PBEsol predicts that NiCo4V (#12) (remark: doubtful) has a magnetic moment per atom of 0.70 μB per atom.
PBEsol predicts that Mg8O2AsS5 (#1) (short dopant–dopant distance) has an E(pair) − E(isolated defects) of -1.466 eV.
r2SCAN predicts that NiCdC2O6 (#148) has a unit cell dimension a of 4.757 Å and a unit-cell parameter c of 15.52 Å.
MACE-MPA-0 (machine-learned potential) gives Co3Fe2Mn2 (#44) an E_form of 0.06 eV per atom.
BEEF-vdW predicts that GaYIn (#189) has a density of states N(E) averaged over approximately EF ± 0.4 eV of 0.583 states/eV per atom.
PET-MAD-S 1.6 (machine-learned potential) gives Ba2N2Cl (#15) a VRH shear modulus G of 22.36 GPa, an isotropic Young's modulus in the Voigt–Reuss–Hill (VRH) scheme of 56.01 GPa, a maximum phonon frequency at Γ (simulation cell) of 1341 1/cm, a polycrystalline Poisson's ratio ν (Hill average) of 0.253, a longitudinal sound speed in the polycrystalline material of 3.806 km s⁻¹ and a transverse sound velocity vt of the polycrystalline aggregate of 2.190 km s⁻¹.
r2SCAN gives Al2InN3 (#9) an atomic volume of 11.9 Å^3/atom.
HSE03 gives a neutral missing Pd atom (v(Pd)) (next to 4 Hf and 8 Pd) in Cu2Pd5Hf (#12) (32 atoms/cell) a density of states N(E) averaged over approximately EF ± 0.4 eV of 0.244 states/eV per atom.
LDA gives a neutral Ga vacancy in GaAl3N2As2 (Pm) (32-atom cell) a density of states N(E) averaged over approximately EF ± 0.4 eV of 0.222 states/eV per atom.
PBEsol gives Rb2SnBr5Cl (I4mm) (remark: doubtful) a direction-averaged hole mass mh (harmonic mean) of 1.044 m0.
optPBE-vdW gives the (010) surface of InGaPAs (Pmm2) (10.2 Å film) a VBM depth below vacuum of 5.00 eV.
BEEF-vdW gives the (110) surface of BaPdTe (I41md) (11.4 Å film) an electron affinity (EA) of 3.17 eV.
PET-OMat-S (machine-learned potential) gives Al6Cu5Rh (#65) (remark: without LO-TO splitting) a top zone-centre optical mode of 350 1/cm.
PBEsol+D3 gives the Al2GeTe (110) surface (#122) (14.8 Å thick) a VBM depth below vacuum of 4.82 eV.
vdW-DF-C09 predicts that an Ir-on-Nb substitution (Ir(Nb)) in wolframite-type scandium niobate (1-in-4 replacement) has a total spin moment ms of the cell of 2 μB and a maximum spin magnetic moment on a single atom of 1.016 μB.
HSE06 predicts that Cu8GaSiGe (Imm2) has an atomic volume of 13.0 Å^3/atom.
r2SCAN+SOC gives a Bi-on-Ta substitution (Bi(Ta)) in MoNb2Ta2P5 (#187) (1-in-6 replacement) a ΔE_sub of 6.06 eV.
r2SCAN gives Sc5Sb4Te (#139) an atomic volume of 25.5 Å^3/atom.
HSE12s predicts that the (010) surface of LiO (Pnma) (9.8 Å film) has a calculated lowest direct band-gap energy E_dir of 4.686 eV. When bulk LiO (P63/mmc) is measured, the optical gap is 3.0 eV (powder, 295 K, UV/Vis diffuse reflectance).
MACE-MPA-0 (machine-learned potential) gives the Ni2YSb2 (100) surface (#129) (6.5 Å thick) an E_surf of 0.74 J/m^2.
r2SCAN predicts that the MnWVTi (110) surface (#216) (6.4 Å thick) has a density of states N(E) averaged over approximately EF ± 0.2 eV of 1.323 states/eV per atom.
r2SCAN gives PtCoNi6 (#187) a density of states N(E) averaged over approximately EF ± 0.4 eV of 1.297 states/eV per atom, a spin polarization ratio near the Fermi energy of -76.44 %, a VRH shear modulus G of 54.47 GPa, an isotropic Young's modulus in the Voigt–Reuss–Hill (VRH) scheme of 150.9 GPa, a maximum spin magnetic moment on a single atom of 2.097 μB and a ΔH_mix relative to Ni3Pt (P63/mmc) and Ni3Co (P63/mmc) of 27.52 meV/atom.
LDA predicts that the NbTiO4 (100) surface (#51) (5.8 Å thick) (remark: doubtful) has a work function of 4.50 eV.
PET-MAD-S 1.6 (machine-learned potential) gives Ti6N5 (#12) an atomic volume of 10.3 Å^3/atom.